First-principles data

La2O2(SO4) [C2/c] was studied in r2SCAN+D4, where its longitudinal speed of sound equals 5.58 km/s, its transverse speed of sound equals 2.79 km/s and its Debye temperature equals 389 K. As measured, La2O2(SO4) (C2/c) has a Debye temperature of 360 K (powder, calorimetric, common value for Y, La and Eu compounds, +/-50 K, heat-pulse calorimetry).
Within B3LYP, Bi4O9B2 [P21/c, No. 14] is found to have a volume of 14.4 Å³ per atom. Experiment gives Bi4O9B2 (P21/c) a volume of 13.55 Å³/atom (diffraction).
iron dibromide [P-3m1, No. 164] was studied in rev-vdW-DF2, where its volume equals 24.1 Å³ per atom. In the lab, it shows a volume of 25.63 Å³/atom (293 K, diffraction).
orthorhombic strontium bismuth niobium oxide (structure from r2SCAN relaxation) was studied in G₀W₀@PBE, where its calculated least direct gap equals 3.93 eV. In experiments on it, the band gap is 3.43 eV (powder, UV-visible absorption edge).
Within DFT (r2SCAN), cubic perovskite barium metatitanate is found to have an elastic constant C33 of 315 GPa, an elastic constant C44 of 133 GPa and an elastic constant C66 of 133 GPa. Experiment gives it a C44 of 108 GPa (cubic, single crystal, paraelectric phase).
iron(II) pyroborate [P-1, No. 2] was studied in r2SCAN+D3 (remark: D3 may have made this false), where its formation energy equals -2.02 eV per atom.
calcium zinc oxysulfide [P63mc, No. 186] was studied in DFT (PBEsol), where its lattice constant a equals 3.726 Å and its lattice constant c equals 11.251 Å. Measurements on CaZnOS (P63mc) find a = 3.757 Å (hexagonal).
cubic perovskite thallium manganese trichloride was studied in DFT (r2SCAN), where its cohesive energy equals 3.31 eV per atom.
Within PBE0, ZnLi2Ge [F-43m, No. 216] (structure from r2SCAN relaxation) is found to have a calculated least direct gap of 1.86 eV.
Within revPBE, hcp technetium [P63/mmc, No. 194] is found to have an elastic constant C33 of 531 GPa, an elastic constant C44 of 116 GPa and an elastic constant C66 of 124 GPa.
Cu3Au-type Pt3Cr was studied in r2SCAN+rVV10, where its cohesive energy equals 5.86 eV per atom.
osmium ditelluride [Pa-3, No. 205] was studied in DFT (r2SCAN), where its formation energy equals -0.14 eV per atom.
Within RPBE, monoclinic diarsenic tritelluride (remark: it relaxed far from the starting structure) is found to have a volume of 42.6 Å³ per atom. In the lab, it shows a volume of 28.47 Å³/atom (diffraction).
Al2Mg3Si3O12 [Ia-3d, No. 230] was studied in r2SCAN+D4, where its highest phonon at Γ with LO-TO splitting equals 1075 cm⁻¹.
Within an optimally tuned hybrid with spin-orbit coupling, cubic potassium metatantalate (structure from r2SCAN relaxation) is found to have a calculated band gap of 3.94 eV. Measurements on it find a band gap of 3.55 eV (295 K, spectroscopic ellipsometry).
dimorphite (tetraarsenic trisulfide) was studied in vdW-DF-cx, where its isotropic shear modulus equals 6.27 GPa, its isotropic Young's modulus equals 15.5 GPa, its isotropic Poisson's ratio equals 0.239, its elastic constant C11 equals 19.2 GPa, its elastic constant C12 equals 7.0 GPa and its elastic constant C13 equals 5.9 GPa.